| Formula | Symmetry | Case | Functional | Result | measured |
|---|---|---|---|---|---|
| InSe | Pnnm | - | HSE06 | calculated band gap 1.59 eV | InSe (R3m): band gap = 1.35 eV (at an unstated temperature, from exciton peaks in transmission) |
| tetragonal Heusler FeRh2Sn | - | (2 1 3) slab | r2SCAN | work function 4.36 eV | - |